DFT results

Calculations on YbVO4 in F-43m with the free ion's multiplets yield a μ_eff (free f ion, 300 K) of 4.5 μ_B.
With r2SCANh, we obtain for MgZnSeS in I212121 a magnetization M of 0.00 μ_B/atom.
Calculations on monoclinic wolframite-type CuWO4 in P2/c with PBEsol yield a largest local moment of 0.55 μ_B, a saturation magnetic polarisation Js of 0.00 T and an energetic preference for ferromagnetism over the lowest-lying alternative ordering of -25 meV per magnetic atom. Experimentally, CuWO4 (triclinic cuproscheelite, P-1) has an ordered moment of 0.67 μB (for Cu).
Calculations on LiScTiO4 in P1 with r2SCANh yield a mean atomic volume of 10.8 Å³/atom.
With r2SCAN+U, we obtain for lithium manganese dioxide in P21/c a calculated density of 4.36 g/cm^3 and a formation energy with respect to competing phases of -37 meV atom⁻¹. In the lab, LiMnO2 (orthorhombic, Pmmn) shows a density of 4.2 g/cm³.
Calculations on BeAlAsTe in P3m1 with r2SCAN+rVV10 yield a ΔHf of -0.51 eV per atom.
Calculations on KCu2F6 in I41md with r2SCAN yield a magnetization M of 0.00 μ_B/atom.
Calculations on actinium sesquioxide in P-3m1 with r2SCAN yield a ΔHf of -3.60 eV per atom.
With r2SCAN, we obtain for U5CS3 in P63/mcm (remark: the crystal is unstable) an energy released upon reaction with solid Fe of 0.21 eV per atom.
With the RPA on formation and cohesion (on PBEsol's orbitals), we obtain for Ba2LaAl2NbO9 in P-3m1 a formation energy in the random phase approximation of -3.28 eV per atom.
With r2SCAN+rVV10, we obtain for Mo3TeS3 in R-3 a calculated electronic band gap of 0.00 eV.
With HSE06, we obtain for diniobium pentoxide in C2/m a calculated direct band gap of 4.14 eV. Experimentally, Nb2O5 (orthorhombic, Pbam) has a band gap of 3.5 eV.
With r2SCAN, we obtain for Cu2CoO3 in Cmc21 a ΔHf of -0.77 eV per atom.
Calculations on Ba2AsBr in R-3m with PBE yield a magnetization M of 0.00 μ_B/atom.
With r2SCAN, we obtain for Na2MnSnS4 in P2/m a largest local moment of 4.38 μ_B, a saturation magnetic polarisation Js of 0.00 T, an absolute spin polarisation at the Fermi level of 0.0 % and an energetic preference for ferromagnetism over the lowest-lying alternative ordering of -6 meV per magnetic atom.
Calculations on Mo2NiB2 in Immm with r2SCAN yield a ΔHf of -0.50 eV per atom.